Cd3S2Te (space group P63mc) / PET-OMAD-S (machine-learned potential) / formation energy: -0.51 eV/atom
Mo2NiB2 (space group Immm) / RPA@r2SCAN / formation energy: -0.46 eV/atom
Bi2Te2Se (space group P21/m) / LDA / formation energy: -0.15 eV/atom [experimental value: Bi2Te2Se (R-3m): formation enthalpy -101.6 kJ/mol (powder, 298 K, EMF of concentration cells)]
KAgTiF6 (space group P312) / HSE06 / formation energy: -2.97 eV/atom
MnWPt10 (space group C2/m) / AM05 (remark: not the ground state; doubtful: it includes the strain energy of another functional's geometry) / formation energy: -0.22 eV/atom
Pt3SiGe4 (space group R3m) / HSE06 / formation energy: -0.11 eV/atom
WMo2Cr (space group F-43m) / r²SCAN / formation energy: 0.12 eV/atom
V5Si (space group Cmmm) / HSE06 / formation energy: -0.36 eV/atom
V6CuPd (space group Pm-3) / PBEsol / formation energy: -0.07 eV/atom
ScCuPb (space group F-43m) / LDA / formation energy: -0.44 eV/atom
Zr2Se (space group P-3m1) / r²SCAN / formation energy: -0.99 eV/atom
YBiOS2 (space group Ima2) / BLYP / formation energy: -1.68 eV/atom